compound; symmetry; system; measured; method; remark; result
CdI2-type hafnium disulfide; -; +3.6% uniaxial strain along [1-100]; -; PET-MAD-S 1.6+D3(BJ) (machine-learned potential); -; "isotropic average of the lattice thermal conductivity tensor at 300 K 11.15 W/m-K; κL perpendicular to c at 300 K 15.45 W/m-K; c-axis κ_lat at 300 K 2.541 W/m-K; direction-averaged lattice contribution to the thermal conductivity at 300 K with every element isotopically pure 11.23 W/m-K"
ordered Hf0.75Ti0.25S2; C2/m; -; -; DFT (r2SCAN); doubtful; "isotropic average of the lattice thermal conductivity tensor at 300 K 2.745 W/m-K; direction-averaged lattice contribution to the thermal conductivity at 300 K with every element isotopically pure 2.752 W/m-K"
zinc-blende CdS; F-43m; -; CdS (wurtzite, P63mc): thermal conductivity 0.16 W/(cm K) (298 K); DFT (r2SCAN); -; "isotropic average of the lattice thermal conductivity tensor at 300 K 15.86 W/m-K; direction-averaged lattice contribution to the thermal conductivity at 300 K with every element isotopically pure 16.75 W/m-K"
ordered Al0.5Ga0.5P; P-4m2; 1 + 1 superlattice; -; DFT (r2SCAN); -; "isotropic average of the lattice thermal conductivity tensor at 300 K 52.86 W/m-K; κL perpendicular to c at 300 K 56.47 W/m-K; c-axis κ_lat at 300 K 45.62 W/m-K; direction-averaged lattice contribution to the thermal conductivity at 300 K with every element isotopically pure 54.46 W/m-K"
Ni2LuYSb2; P-4m2; -; -; PET-OMat-S (machine-learned potential); -; "isotropic average of the lattice thermal conductivity tensor at 300 K 5.757 W/m-K; κL perpendicular to c at 300 K 5.842 W/m-K; c-axis κ_lat at 300 K 5.589 W/m-K; direction-averaged lattice contribution to the thermal conductivity at 300 K with every element isotopically pure 5.848 W/m-K"
zinc-blende SrO; F-43m; -; SrO (Fm-3m): thermal conductivity 12 W/(m K) (300 K); DFT (PBEsol); -; "isotropic average of the lattice thermal conductivity tensor at 300 K 24.59 W/m-K; direction-averaged lattice contribution to the thermal conductivity at 300 K with every element isotopically pure 24.77 W/m-K"
AlInO3; R3m; +0.5% uniaxial strain along [11-20]; -; PET-OMAD-S (machine-learned potential); -; "isotropic average of the lattice thermal conductivity tensor at 300 K 24.77 W/m-K; κL perpendicular to c at 300 K 26.73 W/m-K; c-axis κ_lat at 300 K 20.86 W/m-K; direction-averaged lattice contribution to the thermal conductivity at 300 K with every element isotopically pure 24.82 W/m-K"
Cd3Hg2Zn2Se7; R3m; -; -; DFT (r2SCAN); -; "isotropic average of the lattice thermal conductivity tensor at 300 K 1.121 W/m-K; κL perpendicular to c at 300 K 1.318 W/m-K; c-axis κ_lat at 300 K 0.728 W/m-K; direction-averaged lattice contribution to the thermal conductivity at 300 K with every element isotopically pure 1.132 W/m-K"
SnTiBa2O6; Fm-3m; at 3 GPa; -; PET-OMat-S (machine-learned potential); -; "isotropic average of the lattice thermal conductivity tensor at 300 K 6.633 W/m-K; direction-averaged lattice contribution to the thermal conductivity at 300 K with every element isotopically pure 6.691 W/m-K"
wurtzite magnesium oxide; P63mc; -; MgO (Fm-3m): thermal conductivity 34.3 W/(m K) (ceramic, 293 K, 3-7% porosity), thermal conductivity 38 W/(m K) (polycrystal, 311 K, spectroscopically pure), thermal conductivity 36 W/(m K) (approximate value); PET-MAD-S 1.6 (machine-learned potential); -; "isotropic average of the lattice thermal conductivity tensor at 300 K 101.5 W/m-K; κL perpendicular to c at 300 K 93.62 W/m-K; c-axis κ_lat at 300 K 117.3 W/m-K; direction-averaged lattice contribution to the thermal conductivity at 300 K with every element isotopically pure 112.1 W/m-K"
rhombohedral LaGaO3; R-3c; at 10 GPa; -; PET-OMat-S (machine-learned potential); -; "isotropic average of the lattice thermal conductivity tensor at 300 K 3.849 W/m-K; κL perpendicular to c at 300 K 3.558 W/m-K; c-axis κ_lat at 300 K 4.432 W/m-K; direction-averaged lattice contribution to the thermal conductivity at 300 K with every element isotopically pure 3.860 W/m-K"
In2GaP2As; I-4m2; -; -; PET-MAD-S 1.6+D3(BJ) (machine-learned potential); -; "isotropic average of the lattice thermal conductivity tensor at 300 K 22.30 W/m-K; κL perpendicular to c at 300 K 25.41 W/m-K; direction-averaged lattice contribution to the thermal conductivity at 300 K with every element isotopically pure 22.50 W/m-K"
wurtzite CdSe; P63mc; -; thermal conductivity 0.063 W/(cm K), or 6.3 W/(m K) (300 K), thermal conductivity 6.2 W/(m K) (hexagonal, point group 6mm, single crystal, in the basal plane, 293 K), thermal conductivity 6.9 W/(m K) (hexagonal, point group 6mm, single crystal, along c, 293 K); DFT (r2SCAN); -; "isotropic average of the lattice thermal conductivity tensor at 300 K 8.016 W/m-K; κL perpendicular to c at 300 K 7.767 W/m-K; c-axis κ_lat at 300 K 8.514 W/m-K; direction-averaged lattice contribution to the thermal conductivity at 300 K with every element isotopically pure 8.221 W/m-K"
ZnMg2N2; I4/mmm; at 8 GPa; -; PET-OMat-S (machine-learned potential); -; "isotropic average of the lattice thermal conductivity tensor at 300 K 14.14 W/m-K; κL perpendicular to c at 300 K 14.48 W/m-K; c-axis κ_lat at 300 K 13.46 W/m-K; direction-averaged lattice contribution to the thermal conductivity at 300 K with every element isotopically pure 14.88 W/m-K"
Mg2OS; Pmmn; at 4 GPa; -; PET-OMat-S (machine-learned potential); -; "isotropic average of the lattice thermal conductivity tensor at 300 K 10.37 W/m-K; direction-averaged lattice contribution to the thermal conductivity at 300 K with every element isotopically pure 10.73 W/m-K"
Cd3SSe2; P3m1; -; -; PET-OMat-S (machine-learned potential); -; "isotropic average of the lattice thermal conductivity tensor at 300 K 6.226 W/m-K; κL perpendicular to c at 300 K 6.190 W/m-K; c-axis κ_lat at 300 K 6.300 W/m-K; direction-averaged lattice contribution to the thermal conductivity at 300 K with every element isotopically pure 6.366 W/m-K"
AlBN2; R3m; -; -; PET-OMat-S (machine-learned potential); -; "isotropic average of the lattice thermal conductivity tensor at 300 K 32.37 W/m-K; κL perpendicular to c at 300 K 33.95 W/m-K; direction-averaged lattice contribution to the thermal conductivity at 300 K with every element isotopically pure 32.84 W/m-K"
8H-SiC; P63mc; +3% uniaxial strain along [0001]; "unstrained SiC (4H, P63mc): thermal conductivity 345 W/(m K) (single crystal, along c, 300 K, semi-insulating); unstrained SiC (6H, P63mc): thermal conductivity 5 W/(cm K); unstrained SiC (hexagonal α, P63mc): thermal conductivity 490 W/(m K) (single crystal, in the basal plane, 298 K)"; PET-MAD-S 1.6 (machine-learned potential); -; "isotropic average of the lattice thermal conductivity tensor at 300 K 283.4 W/m-K; κL perpendicular to c at 300 K 312.2 W/m-K; c-axis κ_lat at 300 K 226.0 W/m-K; direction-averaged lattice contribution to the thermal conductivity at 300 K with every element isotopically pure 311.5 W/m-K"
NaNbTe2; P-6m2; -; -; DFT (r2SCAN); -; "isotropic average of the lattice thermal conductivity tensor at 300 K 3.963 W/m-K; κL perpendicular to c at 300 K 5.114 W/m-K; c-axis κ_lat at 300 K 1.661 W/m-K; direction-averaged lattice contribution to the thermal conductivity at 300 K with every element isotopically pure 4.023 W/m-K"
ordered Sc0.5In0.5N; I41/amd; at 10 GPa; -; PET-MAD-S 1.6 (machine-learned potential); -; "isotropic average of the lattice thermal conductivity tensor at 300 K 22.18 W/m-K; κL perpendicular to c at 300 K 22.75 W/m-K; c-axis κ_lat at 300 K 21.05 W/m-K; direction-averaged lattice contribution to the thermal conductivity at 300 K with every element isotopically pure 22.21 W/m-K"
ordered Mg0.25Hg0.375Zn0.375S; P3m1; -; -; DFT (PBEsol); doubtful; "isotropic average of the lattice thermal conductivity tensor at 300 K 2.122 W/m-K; c-axis κ_lat at 300 K 0.903 W/m-K; direction-averaged lattice contribution to the thermal conductivity at 300 K with every element isotopically pure 2.164 W/m-K"
ordered Sc0.25Al0.75N; Amm2; +1% biaxial strain in the (010) plane; -; PET-MAD-S 1.6 (machine-learned potential); -; "isotropic average of the lattice thermal conductivity tensor at 300 K 83.55 W/m-K; direction-averaged lattice contribution to the thermal conductivity at 300 K with every element isotopically pure 83.62 W/m-K"
beta-gallium nitride; -; -; GaN (wurtzite, P63mc): thermal conductivity 2.2 W/(cm K) (300 K); DFT (PBEsol); -; "isotropic average of the lattice thermal conductivity tensor at 300 K 207.0 W/m-K; direction-averaged lattice contribution to the thermal conductivity at 300 K with every element isotopically pure 288.3 W/m-K"
CuPN2; I-42d; +2.25% uniaxial strain along [110]; -; PET-OMat-S (machine-learned potential); -; "isotropic average of the lattice thermal conductivity tensor at 300 K 6.226 W/m-K; κL perpendicular to c at 300 K 5.560 W/m-K; c-axis κ_lat at 300 K 7.558 W/m-K; direction-averaged lattice contribution to the thermal conductivity at 300 K with every element isotopically pure 6.245 W/m-K"
CdCaSi; F-43m; -; -; PET-MAD-S 1.6+D3(BJ) (machine-learned potential); -; "isotropic average of the lattice thermal conductivity tensor at 300 K 3.673 W/m-K; direction-averaged lattice contribution to the thermal conductivity at 300 K with every element isotopically pure 3.741 W/m-K"
HgTe; F-43m; -; thermal conductivity 2 W/(m K) (sphalerite, 300 K); DFT (PBEsol); doubtful; "isotropic average of the lattice thermal conductivity tensor at 300 K 2.189 W/m-K; direction-averaged lattice contribution to the thermal conductivity at 300 K with every element isotopically pure 2.199 W/m-K"
Hf2N2O; I4/mmm; -; -; PET-MAD-S 1.6 (machine-learned potential); -; "isotropic average of the lattice thermal conductivity tensor at 300 K 17.77 W/m-K; κL perpendicular to c at 300 K 21.84 W/m-K; c-axis κ_lat at 300 K 9.652 W/m-K; direction-averaged lattice contribution to the thermal conductivity at 300 K with every element isotopically pure 17.85 W/m-K"
Cd8S7O; P3m1; -; -; PET-MAD-S 1.6 (machine-learned potential); -; "isotropic average of the lattice thermal conductivity tensor at 300 K 4.469 W/m-K; κL perpendicular to c at 300 K 4.214 W/m-K; c-axis κ_lat at 300 K 4.979 W/m-K; direction-averaged lattice contribution to the thermal conductivity at 300 K with every element isotopically pure 4.582 W/m-K"
BeZnTe2; P-4m2; -; -; DFT (r2SCAN); -; "isotropic average of the lattice thermal conductivity tensor at 300 K 21.26 W/m-K; κL perpendicular to c at 300 K 22.40 W/m-K; c-axis κ_lat at 300 K 19.00 W/m-K; direction-averaged lattice contribution to the thermal conductivity at 300 K with every element isotopically pure 23.39 W/m-K"
1T-zirconium disulfide; -; -; thermal conductivity 2.22 W/(m K); rev-vdW-DF2; -; "isotropic average of the lattice thermal conductivity tensor at 300 K 12.09 W/m-K; κL perpendicular to c at 300 K 16.24 W/m-K; c-axis κ_lat at 300 K 3.768 W/m-K; direction-averaged lattice contribution to the thermal conductivity at 300 K with every element isotopically pure 12.28 W/m-K"